{"compound": "Ca2CuNiSi4 (calcium copper nickel silicide)", "space_group": "Imm2", "method": "PET-OMat-S (machine-learned potential)", "average volume per atom [Å^3/atom]": 18}
{"compound": "Ru-Co-Ir compound Ru4Co3Ir5", "space_group": "C2", "method": "GGA-PBEsol", "average volume per atom [Å^3/atom]": 13}
{"compound": "SnPt2Se6", "space_group": "P-31m", "method": "rev-vdW-DF2", "average volume per atom [Å^3/atom]": 24}
{"compound": "Ir-Ni-Pd compound Ir4Ni2Pd3", "space_group": "Immm", "method": "HSE", "average volume per atom [Å^3/atom]": 14}
{"compound": "Sn3CSi12", "space_group": "Fmm2", "method": "PET-MAD-S 1.6 (machine-learned potential)", "average volume per atom [Å^3/atom]": 21}
{"compound": "YNiAs (yttrium nickel arsenide)", "space_group": "Cmcm", "method": "GGA-PBEsol", "average volume per atom [Å^3/atom]": 18}
{"compound": "Zr2Si (zirconium silicide)", "space_group": "I4/mmm", "method": "GGA-PBEsol", "average volume per atom [Å^3/atom]": 19, "experiment": "Zr2Si (I4/mcm): volume = 19.39 Å³/atom (diffraction)"}
{"compound": "InGaS2 (indium gallium sulfide)", "space_group": "C2/m", "method": "MACE-MPA-0+D3(BJ) (machine-learned potential)", "average volume per atom [Å^3/atom]": 25}
{"compound": "CuCdAlTe3 (copper cadmium aluminum telluride)", "space_group": "Cm", "method": "PET-OMat-S (machine-learned potential)", "average volume per atom [Å^3/atom]": 31}
{"compound": "Al4P2BiAs", "space_group": "I-4", "method": "PET-MAD-S 1.6 (machine-learned potential)", "average volume per atom [Å^3/atom]": 24}
{"compound": "Zr-Au-In compound ZrAuIn2", "space_group": "P4/mmm", "method": "SevenNet-0 (machine-learned potential)", "average volume per atom [Å^3/atom]": 21}
{"compound": "rhombohedral LaGaO3", "space_group": "R-3c", "method": "SevenNet-0 (machine-learned potential)", "average volume per atom [Å^3/atom]": 12, "experiment": "volume = 11.91 Å³/atom (diffraction)"}
{"compound": "SrSeO3", "space_group": "Pnma", "method": "MACE-MPA-0+D3(BJ) (machine-learned potential)", "average volume per atom [Å^3/atom]": 16, "experiment": "SrSeO3 (P21/m): volume = 15.29 Å³/atom (295 K, diffraction)"}
{"compound": "Hf2Zr2Se4Te3S", "space_group": "Cm", "method": "rev-vdW-DF2", "average volume per atom [Å^3/atom]": 27}
{"compound": "Sr2Ta2O7", "space_group": "C2/m", "method": "HSE", "average volume per atom [Å^3/atom]": 18, "experiment": "Sr2Ta2O7 (Cmc21): volume = 13.84 Å³/atom (diffraction)"}
{"compound": "Ta-V-Pt compound TaV3Pt4", "space_group": "Fmm2", "method": "SevenNet-0 (machine-learned potential)", "average volume per atom [Å^3/atom]": 15}
{"compound": "In3AlAsSb3", "space_group": "Cm", "method": "PET-MAD-S 1.6 (machine-learned potential)", "average volume per atom [Å^3/atom]": 32}
{"compound": "La-Au-Zn compound La3AuZn2", "space_group": "P4/mmm", "method": "PET-OMAD-S (machine-learned potential)", "remark": "doubtful: it relaxed to a cell whose proportions differ from the given one's by over 8%", "average volume per atom [Å^3/atom]": 25}
{"compound": "MoW2Ni3P3 (molybdenum tungsten nickel phosphide)", "space_group": "Amm2", "method": "r²SCAN", "average volume per atom [Å^3/atom]": 12}
{"compound": "Zr-Pt-Ga compound Zr2Pt2Ga", "space_group": "C2/c", "method": "PET-MAD-S 1.6 (machine-learned potential)", "average volume per atom [Å^3/atom]": 18}
{"compound": "ZrTi3Pt4Pd8", "space_group": "I4/mmm", "method": "EAM (force field)", "average volume per atom [Å^3/atom]": 16}
{"compound": "Hg-Mo-Ni-Ir compound Hg2Mo2Ni3Ir", "space_group": "I4mm", "method": "PET-OMat-S (machine-learned potential)", "average volume per atom [Å^3/atom]": 15}
{"compound": "NbW2Pt2Si6 (niobium tungsten platinum silicide)", "space_group": "Cm", "method": "r²SCAN", "average volume per atom [Å^3/atom]": 14}
{"compound": "Ag-In-Sn compound AgInSn", "space_group": "F-43m", "method": "MACE-MPA-0 (machine-learned potential)", "average volume per atom [Å^3/atom]": 26}
{"compound": "PtB2 (platinum boride)", "space_group": "Pmmn", "method": "PET-OMAD-S (machine-learned potential)", "average volume per atom [Å^3/atom]": 10}
{"compound": "KRbLi2Te2 (potassium rubidium lithium telluride)", "space_group": "P4mm", "method": "PET-OMat-S (machine-learned potential)", "average volume per atom [Å^3/atom]": 32}
{"compound": "Ti2RuNiGe2 (titanium ruthenium nickel germanide)", "space_group": "Pmn21", "method": "r²SCAN", "average volume per atom [Å^3/atom]": 15}
{"compound": "Ag2PbTe3 (silver lead telluride)", "space_group": "Cm", "method": "GGA-PBEsol", "average volume per atom [Å^3/atom]": 33}
{"compound": "Y8FeSb3Te4", "space_group": "R-3m", "method": "r²SCAN", "average volume per atom [Å^3/atom]": 29}
{"compound": "Y-Hf-Rh compound Y4HfRh5", "space_group": "P4/mmm", "method": "r2SCAN+D3(BJ)", "average volume per atom [Å^3/atom]": 19}
{"compound": "Ba2CuNi3P8 (barium copper nickel phosphide)", "space_group": "P-4m2", "method": "PET-OMat-S (machine-learned potential)", "average volume per atom [Å^3/atom]": 18}
{"compound": "BaZnPb", "space_group": "Cmcm", "method": "GGA-PBEsol", "average volume per atom [Å^3/atom]": 32, "experiment": "BaZnPb (P63/mmc): volume = 32.34 Å³/atom (diffraction)"}